| Formula | Space group | Theory | Remark | Result | observed |
|---|---|---|---|---|---|
| AgBa6I5 | C2/m | r²SCAN+rVV10 | - | size of the spin moment per silver atom with spin-orbit interaction included 0.17 μB | - |
| Sr3AgGa2 | Cmmm | DFT (r2SCAN) | - | ε′(633 nm) -8.1; ε2 at 633 nm 9.5 | - |
| BePd6Sb2 | P-62m | DFT (r2SCAN) | - | mean atoms-in-molecules (AIM) charge on Pd -0.43 e; mean atoms-in-molecules (AIM) charge on Be 1.48 e; mean atoms-in-molecules (AIM) charge on Sb 0.54 e | - |
| C7H12O4 | C2 | r²SCAN+rVV10 | - | effective mass of electrons at an angle of 6° to the crystallographic c axis 5.4 mₑ; electron mass parallel to the b-axis 14 mₑ; conduction-band effective mass 6° off the bc-plane normal 19 mₑ | - |
| Hf5TiN5 | C2/m | DFT (r2SCAN) | metallic, and in good metals electrons carry most of the heat | B/G ratio 1.78; longitudinal elastic wave velocity (vl) 5.89 km/s; sound velocity vT (shear mode) 3.34 km/s; mean acoustic wave velocity 3.71 km/s; θD 480 K; theoretical minimum κL 1.3 W/mK | - |
| Cs5Sb2I2 | Cmce | r²SCAN+rVV10 | - | mean atoms-in-molecules (AIM) charge on Cs 0.74 e; mean atoms-in-molecules (AIM) charge on Sb -1.03 e; mean atoms-in-molecules (AIM) charge on I -0.82 e | - |
| FeHf2As2 | P63/mmc | DFT (r2SCAN) | - | mean atoms-in-molecules (AIM) charge on Hf 1.62 e; mean atoms-in-molecules (AIM) charge on Fe -0.36 e; mean atoms-in-molecules (AIM) charge on As -1.44 e | - |
| CaSbF5 | Cc | r²SCAN shifted to the HSE06 gap | - | principal index of refraction at λ = 589 nm with vibration direction 28° from c 1.53; index of refraction at 589 nm along a principal axis tilted 47° from a 1.59; b-axis refractive index at 589 nm 1.60 | - |
| Pb2GeS4 | P21/c | r²SCAN+rVV10 | - | average volume per atom 25.5 Å³/atom | volume 25.22 Å³/atom (diffraction) |
| CrCo3O8 | C2/m | r²SCAN+U+rVV10 | - | electron occupation of the 3d subshell per cobalt atom 6.9; DOS-weighted average of E − E_VBM over occupied Co 3d states -3.81 eV; electron occupation of the 3d subshell per chromium atom 3.9; DOS-weighted average of E − E_VBM over occupied Cr 3d states -3.20 eV; electron occupation of the 2p subshell per oxygen atom 4.8; DOS-weighted average of E − E_VBM over occupied O 2p states -3.22 eV | - |
| Mg3Rh4Cu | Pmmm | DFT (r2SCAN) | - | shear modulus μ 66.9 GPa; elastic modulus 174 GPa; Poisson ratio 0.30; mass density 8.04 g/cm^3; incompressibility K 143 GPa; A^U 0.91 | - |
| Cu2GaBS4 | I-4 | DFT (r2SCAN) | - | conduction-band density-of-states effective mass 0.91 mₑ; conduction band effective density of states Nc at 300 K 2.2e+19 per cm³; energy separation to the next conduction band 0.01 eV; effective hole mass 1.3 mₑ; DOS effective mass m*_DOS (holes) 2.0 mₑ; valence-band effective DOS at 300 K 7.3e+19 per cm³ | - |